Computed values

## HfZrO4 (P-4m2), -1% uniaxial strain along [001]
B3LYP results
calculated energy gap: 6.14 eV

## Al₃Ga₂InN₆ (P3m1), under biaxial strain of -2.4% in the (10-10) plane, other dimensions fixed
r²SCAN results
frequency of the lowest Γ-point optical mode (negative values denote imaginary frequencies): 66.15 cm-1
one-third of the trace of the high-frequency dielectric tensor: 4.926
directionally averaged long-wavelength refractive index: 2.220

## KMgScH6 (P-6m2)
MACE-MPA-0 (machine-learned potential) results
mean atomic volume: 10.2 A^3/atom

## Ga₃PSb₂ (Imm2)
LDA results
frequency of the lowest Γ-point optical mode (negative values denote imaginary frequencies): 55.88 cm-1

## MgCaLi₄Si₂ (R3m), -1% equibiaxial strain in (0001)
PBEsol results
lattice strain perpendicular to the (0001) planes: 1.833 %

## Hg₃CdMg₂O₆ (R3)
PBEsol results
mean atomic volume: 15.1 A^3/atom

## Co₆WTa (P4/mmm), under biaxial strain of +1.6% in the (001) plane, other dimensions fixed
rSCAN results
N(E) within ~0.2 eV of EF: 0.876 states/eV per atom

## AlIn₄PSb₄ (P4mm), external pressure of 8 GPa
WC results
remark: doubtful
N(E) within ~0.2 eV of EF: 0.475 states/eV per atom

## Pb3SiGe4 (P3m1), on the lattice of Sn3SiGe4
r²SCAN results
N(E) within ~0.2 eV of EF: 0.091 states/eV per atom

## PbMgO₂, two-dimensional (2D) nanosheet
PBEsol results
remark: doubtful
E_vac − E_VBM: 4.23 eV

## CdBe2Te3 (C222)
PBEsol results
volumetric mass density: 6.106 g cm⁻³
avg. NN distance rNN: 2.531 Å
unit cell dimension a: 3.968 Å
length of lattice vector b: 7.458 Å
unit-cell edge length c: 9.434 Å
mean distance d_avg of the 4 nearest atoms from the Be site: 2.501 Å

## CdSbS₂Br (C2/m), uniaxial [100] strain of -1.5%
HSE06@PBE results
calculated energy gap: 2.27 eV

## AuTi (Pmma), external pressure of 9 GPa
SCAN results
remark: doubtful
mean atomic volume: 15.6 A^3/atom
observed: AuTi (Pm-3m) at ambient pressure: volume 17.23 Å³/atom (diffraction)

## RhCu5Al6 (Pmmm)
MACE-MPA-0 (machine-learned potential) results
mean atomic volume: 13.2 A^3/atom

## Nb₂TaC₃ (Cmmm)
PBEsol results
formation energy per atom: -0.66 eV atom⁻¹

## ordered Hf₀.₅Ti₀.₅O₂ (I-4m2), shear strain of +2.25% between the [110] and [001] directions
PBE results
remark: doubtful: the cells may differ in a second way, such as a distortion that only some of them made, so their differences needn't come from the stated change
avg. NN distance rNN: 1.949 Å
distance from oxygen to the closest atom in its first coordination shell: 1.893 Å